Simulation summary

We ran evGW0@r2SCAN on orthorhombic Al2GaSb3 in C2221, no. 20 and found that its calculated smallest direct gap is 1.523 eV.
When hexagonal CuLaO2 in P63/mmc, no. 194 is calculated with PBEsol+D3(BJ), the lowest optical phonon at the zone centre (negative if imaginary) is 26.49 cm⁻¹.
When trigonal HfY2As3 in P-3m1, no. 164 is calculated with AM05, the volume is 22.0 Å³ per atom.
When Al3N2P in P31m (on the lattice of Ga3N2P) is calculated with hybrid DFT (HSE06), the calculated smallest direct gap is 2.203 eV.
We ran DFT-PBEsol on tetragonal SnCa8GeP2 in I4/mmm, no. 139 and found that its longitudinal speed of sound in a polycrystal is 5.134 km/s, its transverse speed of sound in a polycrystal is 2.936 km/s and its elastic Debye temperature is 316.7 K.
When cristobalite-type PNO in I212121, no. 24 is calculated with DFT (LDA), the volume is 12.3 Å³ per atom.
When orthorhombic InScYN3 in Imm2, no. 44 (-0.5% isotropic strain within the (001) plane) is calculated with DFT (r2SCAN), the calculated smallest direct gap is 1.934 eV.
We ran revTPSS on Cu2ZnI4 in P-42m and found that its volume is 30.5 Å³ per atom.
When orthorhombic Ca2MgS3 in Immm, no. 71 is calculated with DFT-PBEsol, the density is 2.674 g/cm³, the mean distance to the nearest neighbour is 2.694 Å, the lattice constant a is 3.869 Å, the lattice constant b is 5.543 Å, the lattice constant c is 11.62 Å and the mean distance from the Ca site to its 6 nearest neighbours is 2.782 Å.
We ran GFN1-xTB (tight binding) on tetragonal ordered BeSe0.5Te0.5 in I-42d, no. 122 (+2.25% biaxial (100) strain at constant perpendicular cell length) and found that its energy relative to the unstrained cell is 11.54 meV/atom and its mean in-plane stress, positive in tension is 4.066 GPa.
When K2TeO4 in I-42m is calculated with DFT (r2SCAN), the formation energy is -1.46 eV per atom.
When orthorhombic Co2Ru2YLaB4 in C222, no. 21 (uniaxial ε_[100] = +1.5%, ε_⊥ = 0) is calculated with BEEF-vdW, the density of states within about 0.2 eV of the Fermi level is 0.279 states/eV per atom, the energy relative to the unstrained cell is 2.785 meV/atom and the uniaxial stress, positive in tension is 4.438 GPa.
When hexagonal ordered Cu3Al0.5Ga0.5 in P-6m2, no. 187 is calculated with PET-MAD-S 1.6 (machine-learned potential) (remark: without LO-TO splitting), the highest zone-center phonon frequency is 306 cm⁻¹.
When hexagonal CuNiY in P-6m2, no. 187 is calculated with hybrid DFT (HSE06), the formation energy is -0.29 eV per atom.
When monoclinic AlZnAgTe3 in Cm, no. 8 is calculated with PET-OMat-S+D3(BJ) (machine-learned potential), the bulk modulus is 48 GPa.
We ran DFT-PBEsol on orthorhombic GaAl2Zn3Y6 in Immm, no. 71 and found that its density of states within about 0.4 eV of the Fermi level is 0.642 states/eV per atom, its shear modulus (Hill average) is 42.29 GPa, its Young's modulus (Hill average) is 105.5 GPa, its highest zone-centre vibration of the computed cell is 259.9 cm⁻¹, its energy of mixing from Y2ZnAl and Y2ZnGa in the Fm-3m structure is -1.275 meV/atom and its Poisson's ratio (Hill average) is 0.247.
When Co2AgGa2 in P-3m1 is calculated with LDA (VWN), the net magnetic moment is 0.00 μB per atom.
When orthorhombic AlSc2N3 in Immm, no. 71 (2 GPa) is calculated with SCAN0, the calculated band gap is 2.53 eV.
When tetragonal AuNbTi in P4/nmm, no. 129 is calculated with DFT-PBEsol, the bulk modulus is 167 GPa.
We ran PET-OMat-S (machine-learned potential) on cubic BiPdOs in F-43m, no. 216 (remark: without LO-TO splitting) and found that its highest zone-center phonon frequency is 170 cm⁻¹.
We ran HSEsol on TiCu2Si in P4/mmm and found that its volume is 12.9 Å³ per atom.
We ran r2SCAN+SOC on monoclinic Pt2Ge2TeS in P21, no. 4 and found that its formation energy is -0.49 eV per atom.
When orthorhombic Pb3InLa6 in Pmm2, no. 25 is calculated with PET-MAD-S 1.6 (machine-learned potential), the shear modulus (Hill average) is 18.81 GPa, the Young's modulus (Hill average) is 49.24 GPa, the Poisson's ratio (Hill average) is 0.309, the longitudinal speed of sound in a polycrystal is 2.965 km/s, the transverse speed of sound in a polycrystal is 1.559 km/s and the elastic Debye temperature is 160.7 K.
When In3AlPAs3 in R3m is calculated with DFT-PBEsol, the lowest optical phonon at the zone centre (negative if imaginary) is 36.09 cm⁻¹.
We ran MS1 on tetragonal Co3Fe2Mn in P4/mmm, no. 123 and found that its density of states within about 0.2 eV of the Fermi level is 0.274 states/eV per atom, its spin polarisation near the Fermi level is 56.97 % and its largest spin moment on one atom is 3.220 μB.
We ran DFT-PBEsol on orthorhombic InGa2Sc2N5 in Immm, no. 71 (remark: doubtful: the cell and its end members may not have kept one structure) and found that its energy of mixing from Sc4InN5 and Ga4InN5 in the Immm structure is 34.89 meV/atom.
We ran SevenNet-l3i5 (machine-learned potential) on cubic SrKP in F-43m, no. 216 and found that its longitudinal speed of sound in a polycrystal is 4.072 km/s, its transverse speed of sound in a polycrystal is 2.133 km/s and its elastic Debye temperature is 218.1 K.
When β-GaS in P63/mmc (+2% uniaxial strain along [11-20]) is calculated with MS-B86bl, the calculated band gap is 1.72 eV. In the lab, unstrained GaS (beta polytype, hexagonal, P63/mmc) shows a band gap of 2.53 eV (300 K, photomodulated reflectance).
We ran DFT-PBEsol on orthorhombic SnHgCu2Se2Te2 in Fmm2, no. 42 and found that its volume is 26.8 Å³ per atom.
We ran DFT (r2SCAN) on HfV2S4 in Imma (remark: doubtful: it includes the strain energy of another functional's geometry) and found that its formation energy is -1.37 eV per atom.
We ran r2SCAN+rVV10 on monoclinic CdCu2SiTe3Se in Cm, no. 8 and found that its hole mass (harmonic mean over directions) is 0.210 m_e.
We ran DFT (LDA) on orthorhombic AuAgNa2F8 in Fmmm, no. 69 and found that its transverse speed of sound in a polycrystal is 2.106 km/s and its elastic Debye temperature is 302.6 K.